Within revPBE+D3(BJ), CdPbI4 [P3m1, trigonal] ((0001) biaxial strain, ε = +2.4%) is found to have a V/N of 39 Å3/atom.

baddeleyite-type HfO2 was studied in PBE, where its V/N equals 12 Å3/atom. Measurements on it find a volume of 11.53 Å³/atom (diffraction).

ZrPtSi [Pnma] (+1.5% biaxial strain in the (001) plane) was studied in PET-OMAD-S (machine-learned potential), where its V/N equals 16 Å3/atom. In the lab, unstrained ZrPtSi (Pnma) shows a volume of 16.17 Å³/atom (295 K, diffraction).

Within GFN1-xTB (tight binding), AlGaPAs [Pmc21] is found to have a V/N of 22 Å3/atom.

CrTaC2 [P-6m2, hexagonal] was studied in PBE, where its V/N equals 12 Å3/atom.

Pt3Cd4 [C2/m] (-0.5% biaxial strain in the (001) plane) was studied in PBE, where its V/N equals 21 Å3/atom.

Within PBE+D3(BJ), TaSnS2Se2 [P3m1, trigonal] is found to have a V/N of 21 Å3/atom.

Within MACE-MPA-0 (machine-learned potential), TiSrO3 [P4mm, tetragonal] is found to have a V/N of 12 Å3/atom. Measurements on TiSrO3 (Pm-3m) find a volume of 11.91 Å³/atom (diffraction).

Within AM05, Ba3SrTa2O9 [P-3m1] is found to have a V/N of 16 Å3/atom. In experiments on Ba3SrTa2O9 (P63/mmc), the volume is 16.34 Å³/atom (diffraction).

MoSSe [P6_3mc, hexagonal] was studied in GFN1-xTB (tight binding) (remark: doubtful: it relaxed to a cell whose proportions differ from the given one's by over 8%), where its V/N equals 19 Å3/atom.

Within PBEsol, ordered TiTa0.5Nb0.5O4 [Pnc2, orthorhombic] is found to have a V/N of 11 Å3/atom.

Within LDA, AlB3As4 [Imm2] is found to have a V/N of 19 Å3/atom.

Cu2HgCa3O6 [P2/m, monoclinic] was studied in PBE, where its V/N equals 13 Å3/atom.

Within CHGNet 0.3.0 (machine-learned potential), CoTe [P6_3/mmc, hexagonal] is found to have a V/N of 18 Å3/atom.

Within PBE, ordered Ba0.5Sr0.5ZrO3 [Fm-3m, cubic] (P = 7.5 GPa) is found to have a V/N of 14 Å3/atom.

wurtzite InP was studied in PBEsol, where its V/N equals 25 Å3/atom. When InP (F-43m) is measured, the volume is 25.41 Å³/atom (diffraction).